crystal; symmetry; system; experiment; method; remark; result
Ga2SnSiS6; P1; -; -; r2SCAN+rVV10; -; static dielectric constant 11
CaCl2; Fm-3m; -; -; r2SCAN+rVV10; -; net magnetic moment 0.0 μB per atom
AgBiSCl2; Cmcm; temperature: 300; -; Boltzmann equation in r2SCAN+rVV10; -; mean width of the phonons, as a share of their frequency, in r2SCAN with dispersion forces at 300 K 13.3 %
Ni5O2(OH)6; Im-3m; -; -; r²SCAN; -; net magnetic moment 0.0 μB per atom
MgBeCl4; P-42c; -; -; r2SCAN+rVV10; -; volume 23 Å³ per atom
K3AuPo2; R-3c; -; -; HSE; -; theoretical band gap 2.2 eV
Cd2ZnTeO6; P21/c; -; -; G0W0 with spin-orbit coupling; -; theoretical band gap 3.1 eV
PdCu4Zn2; C2/m; -; -; r²SCAN; -; "density 9.31 g/cm³; cohesive energy 3.41 eV/atom; states at Fermi level 0.273 per eV per atom"
TlIn2Br3; Cmcm; -; -; r2SCAN, averaged at 300 K; -; mean hole mass 0.40 mₑ
Tc4H3; Fd-3m; -; -; time-dependent r2SCAN; -; main peak of electron energy loss by TDDFT 29.0 eV
NaSrP; P4/nmm; -; -; r²SCAN; -; static permittivity behind the polarons 16.0
NaSbN2; I-42d; no spin; -; r²SCAN; -; density 4.67 g/cm³
Cu2InAlTe4; I-4; -; -; HSE; -; volume 29 Å³ per atom
Na2MoO4; Fd-3m; -; volume = 13.50 Å³/atom (298 K, diffraction); r2SCAN+rVV10; -; volume 13 Å³ per atom
Na3PdC2; P-31m; -; -; r²SCAN; -; theoretical band gap 0.0 eV
Zr5CuSb3; P6_3/mcm; -; -; r²SCAN; -; net magnetic moment 0.0 μB per atom
LiCu5Be(BF4)F12; P-1; -; -; r2SCAN+rVV10; -; theoretical band gap 1.2 eV
RhIn3; P42/mnm; -; -; r²SCAN; -; theoretical band gap 0.0 eV
Sr3Ca2SnS6; C2/m; -; -; r²SCAN; -; net magnetic moment 0.0 μB per atom
CaZrN2; I41/amd; -; -; r²SCAN; without LO-TO splitting; highest zone-center phonon frequency 543 cm⁻¹
ScNb2As; Cmcm; -; -; r²SCAN; -; volume 18 Å³ per atom
Ba2Zn2As2O; C2/m; -; -; r2SCAN with independent particles and r2SCAN's gap, at long wavelengths; -; "long-wave birefringence by independent particles 0.297; long-wave refractive index by independent particles 2.97"
LuAlGeO5; Pbam; -; -; an optimally tuned hybrid (PBE-based, with a spin-orbit correction); -; theoretical excess of the least direct gap over the band gap, by the optimally tuned hybrid 0.05 eV
SrMgPd; Pnma; -; -; r²SCAN; -; "density 4.84 g/cm³; energy above competing phases -23 meV/atom; cohesive energy 3.07 eV/atom; states at Fermi level 0.40 per eV per atom"
YNiSi; P-6m2; wavelength: 633, thickness: 10; -; PBEsol, from the optical spectrum; -; plasma energy of the free electrons 4.94 eV
Na2PtCl4; P4/m; -; -; r²SCAN; -; formation energy -1.4 eV per atom
paralaurionite (Pb(OH)Cl); -; -; -; HSE; -; theoretical least direct gap 3.82 eV
Cs2As2P; Fmmm; -; -; r2SCAN+rVV10; -; net magnetic moment 0.0 μB per atom
BaTlSn4; P6/mmm; -; -; phonons alone in PBEsol, at 300 K; -; mean free path of electrons at 300 K 5.7 nm
ScFeC2; P4/nmm; -; -; GGA-PBEsol; the magnetic order is undecided; net magnetic moment 0.0 μB per atom
Li2MgSi; Fm-3m; -; -; r²SCAN; -; "highest vibration at Γ, without the longitudinal shift 404 cm⁻¹; lowest optical vibration 178 cm⁻¹; root-mean-square frequency of the vibrations 293 cm⁻¹"
Na3N; R-3m; -; -; r2SCAN+rVV10; -; "density 1.17 g/cm³; energy above competing phases 36 meV/atom; cohesive energy 2.09 eV/atom; states at Fermi level 0.30 per eV per atom"